First-principles data

HSE06+D3 predicts that cubic YbIn3 (Pm-3m, #221) has a volume of 23.4 Å³/atom. Experiment gives it a volume of 24.60 Å³/atom (diffraction).
rev-vdW-DF2 predicts that Nd3Te4 (I-43d) has a volume of 30.4 Å³/atom. Experiment gives it a volume of 29.95 Å³/atom (diffraction).
MS2 predicts that rutile TiO2 (P42/mnm) has a volume of 10.4 Å³/atom. In experiments on it, the volume is 10.40 Å³/atom (diffraction).
r²SCANh predicts that Heusler Ni2HfAl (Fm-3m) has a volume of 13.7 Å³/atom.
SCAN predicts that 1T-PtS2 (P-3m1, #164) has a volume of 19.9 Å³/atom. As measured, it has a volume of 18.26 Å³/atom (diffraction).
r²SCAN+D3 gives antifluorite K2S a volume of 33.0 Å³/atom. Experiment gives K2S (Fm-3m) a volume of 33.65 Å³/atom (diffraction).
r²SCAN+rVV10 gives hexagonal BiTeCl (P63mc, #186) a volume of 33.0 Å³/atom.
revPBE predicts that LiBO2 (P21/c) has a volume of 10.4 Å³/atom. Measurements on it find a volume of 9.26 Å³/atom (diffraction).